First-principles data

[DFT-PBEsol] Ti2Co2NiCuInSn in Pmm2: average volume per atom = 13.9 Å^3/atom
[DFT-r2SCAN] Ta₃N₂ in P6₃/mmc, no. 194: average volume per atom = 12.2 Å^3/atom
[r²SCAN+rVV10] Cu3Si2Bi3 in P63/mmc: average volume per atom = 20.2 Å^3/atom
[r²SCAN+rVV10] NiCoMoS4 in P1: average volume per atom = 15.9 Å^3/atom
[DFT-HSE06] BaFe2O4 in P6322: average volume per atom = 16.3 Å^3/atom; vs measured: BaFe2O4 (Cmc21): volume = 15.47 Å³/atom (diffraction)
[DFT-r2SCAN] SrAgAuGe in Amm2, no. 38: average volume per atom = 23.5 Å^3/atom
[DFT-r2SCAN] LiV₄O₆ in Ia3̄, no. 206: average volume per atom = 9.9 Å^3/atom
[DFT-r2SCAN] Mg₆IrO₈ in Fm3̄m, no. 225: average volume per atom = 10.1 Å^3/atom